Formula & Space group & Case & Functional & Remark & Result & expt. \\
\hline
In5As2Sb3 & R3m & - & PET-OMat-S (machine-learned potential) & without LO-TO splitting & highest-frequency Γ mode without LO–TO splitting 199 cm-1 & - \\
Ca$_3$Ag$_3$P$_2$As & P$\bar{6}$, No. 174 & - & PBEsol & without LO-TO splitting & highest-frequency Γ mode without LO–TO splitting 268 cm-1 & - \\
sodium tetrafluoroscandate & P$\bar{6}$, No. 174 & - & LDA & doubtful & harmonic mean of the directional hole effective masses 5.627 m_e & - \\
2H-barium cobaltate & - & +2% biaxial strain parallel to (0001) & PBEsol & - & cell volume per atom 13.3 Å^3/atom & unstrained BaCoO3 (P-6m2): volume = 13.11 Å³/atom (diffraction) \\
moly disulfide & - & isolated sheet & GFN1-xTB (tight binding) & - & average electron effective mass 0.53 m_e & - \\
α-titanium & P6$_3$/mmc, No. 194 & - & PBE & - & electronic density of states near the Fermi level (within about 0.2 eV) 1.093 states/eV per atom; ⟨v$_F$⟩ 2.707 10⁵ m/s; Voigt–Reuss–Hill shear modulus 45.61 GPa; E$_{VRH}$ 120.5 GPa; elastic tensor component C$_{11}$ 172.3 GPa; elastic tensor component C$_{12}$ 85.40 GPa & shear modulus = 46 GPa (ultrasonic pulse-echo), Young's modulus = 110 GPa (hcp), C11 = 162.4 GPa (hcp, single crystal, 298 K), C12 = 92 GPa (hcp) \\
LiAg$_3$ & I4/mmm, No. 139 & - & WC & - & electronic density of states near the Fermi level (within about 0.2 eV) 0.268 states/eV per atom; ⟨v$_F$⟩ 11.05 10⁵ m/s & - \\
Ba3ZrSn2O9 & Cmmm & - & rigid-ion Morse (force field) & - & bulk modulus 162 GPa & - \\
Ca$_2$OsH$_6$ & Fm$\bar{3}$m, No. 225 & same cell size and shape as Sr$_2$OsH$_6$ & PBEsol & - & lowest zone-centre optic mode frequency (negative when imaginary) 117.1 cm-1; mean high-frequency relative permittivity 4.482 & - \\
titanium(III) nitride & P6$_3$/mmc, No. 194 & - & PBEsol & - & mass per unit volume 5.328 g/cm³; average nearest-neighbor distance 2.131 Å; unit-cell parameter a 2.943 Å; lattice constant c 5.143 Å; mean distance between the titanium site and the 6 closest atoms 2.131 Å & TiN (cubic (fcc), Fm-3m): density = 5.4 g/cm³ \\
Sr2HfSnO6 & Fm-3m & - & r2SCAN & - & theoretical E$_g$^dir 4.862 eV & - \\
TaVMoO$_8$ & Cm, No. 8 & under uniaxial strain of +1% in the [001] direction & r²SCAN+rVV10 & - & harmonic mean of the directional hole effective masses 2.329 m_e & - \\